First-principles data

According to rev-vdW-DF2, GeBiSb3Te7 in P3m1 has an average volume per atom of 32.0 Å³/atom.
At the RPBE level, SnSiO4 in Cmmm (+2.4% biaxial strain in the (010) plane, other dimensions held) shows an energy relative to the unstrained structure of 22.30 meV per atom and a half-trace of the in-plane stress tensor (compression negative) of 13.22 GPa.
At the HSE06@PBE level, Ba2ZrSnO6 in Fm-3m (at 6 GPa) shows a theoretical minimum direct energy gap of 6.551 eV. When BaZr0.5Sn0.5O3 (alloy, Pm-3m) at ambient pressure is measured, the band gap is 4.2 eV (UV-vis diffuse reflectance at room temperature).
According to PET-OMat-S (machine-learned potential), TaNb2N3 (tantalum niobium nitride) in C2/m (at 15 GPa) has an average volume per atom of 10.5 Å³/atom.
According to DFT (PBEsol), intermetallic Mn3Fe5 in Im-3m has a density of states within about 0.2 eV of the Fermi energy of 1.222 states/eV per atom, a spin polarization near the Fermi level of 52.77 % and a largest local spin magnetic moment μ_spin of 2.109 μB.
At the r2SCAN meta-GGA level, GeSi3O8 in P3 (-0.5% biaxial strain in the (0001) plane) shows a strain component in the direction normal to (0001) of 0.126 %.
At the vdW-DF-cx level, NaBiS2 (sodium bismuth sulfide) in R-3m shows a theoretical band-gap energy of 1.50 eV. Experimentally, NaBiS2 (alloy, Fm-3m) has a band gap of 1.4 eV (nanostructure, optical absorption).
At the GW (G0W0 from PBE) level, rock-salt KCl in Fm-3m shows a theoretical band-gap energy of 8.05 eV. In experiments on it, the band gap is 8.7 eV.
According to PBE0, GaIn3O6 (gallium indium oxide) in R3 has a theoretical band-gap energy of 3.65 eV.
According to DFT (PBE), cubic LaTiO3 in Pm-3m has an average volume per atom of 12.4 Å³/atom. Measurements on it find a volume of 12.05 Å³/atom (diffraction).
At the DFT-LDA level, Cd2OTe in P3m1 (at 2 GPa) shows a density of states within about 0.2 eV of the Fermi energy of 0.260 states/eV per atom.
According to DFT (PBE), rutile-type ferrous fluoride has a S-wave velocity of the polycrystalline material of 2.759 km/s and a θ_D from the mean sound velocity of 398.0 K. Experiment gives it a Debye temperature of 298 K.
At the WC level, 4H-elemental silver (started as P63/mmc) (remark: doubtful) shows an average band velocity magnitude at E_F of 13.53 10⁵ m/s.
At the DFT (PBE) level, wittichenite Cu3BiS3 shows a theoretical minimum direct energy gap of 0.651 eV. When Cu3BiS3 (P212121) is measured, the smallest direct gap is 1.18 eV (film, 80 K, optical absorption onset).
At the DFT (PBEsol) level, a 2D sheet of Sn2CO2 (+1.5% biaxial strain in its plane) shows a theoretical band-gap energy of 0.95 eV.
At the PBE+D3(BJ) level, 1T'-tantalum ditelluride (+0.8% biaxial strain in the (001) plane) shows a d_max from Te to its first coordination shell of 2.893 Å and a strain component in the direction normal to (001) of -0.238 %.
According to DFT (PBEsol), Pb2RuTaO6 in P4/mmm (+2% uniaxial strain along [001], other dimensions held) has a mean NN distance of 2.133 Å, a minimum first-shell distance around O of 1.994 Å and a d_max from O to its first coordination shell of 2.064 Å.
At the WC level, intermetallic PtNi3In4 in R3 shows a density of states within about 0.2 eV of the Fermi energy of 0.419 states/eV per atom.
According to DFT-LDA, AuCu3Sn4 in C2/m has a density of states within about 0.2 eV of the Fermi energy of 0.334 states/eV per atom.
According to DFT (PBEsol), MnNiBAs in Pm (at 6 GPa) has a length of lattice vector a of 5.324 Å, a cell parameter along the b axis of 2.958 Å, a lattice constant c of 5.780 Å, a D_calc of 7.675 g cm⁻³, a mean NN distance of 2.117 Å and a mean distance between the Mn site and its first-shell neighbors of 2.091 Å.
At the DFT (PBE) level, Pb2TiSnO6 (lead titanium tin oxide) in P4mm shows a theoretical minimum direct energy gap of 2.253 eV.
At the MACE-MPA-0 (machine-learned potential) level, shandite-type Ni3Pb2Se2 in R-3m (+1.5% biaxial strain in the (10-10) plane, other dimensions held) shows an energy relative to the unstrained structure of 2.997 meV per atom and a half-trace of the in-plane stress tensor (compression negative) of 1.592 GPa.
According to HSE06@PBE, MgZnAl4O8 in F-43m (at 10 GPa) has a theoretical band-gap energy of 6.60 eV.
According to PBE+U, KLi2Mn6O12 in P-3 has a length of lattice vector a of 9.331 Å and a lattice constant c of 2.918 Å.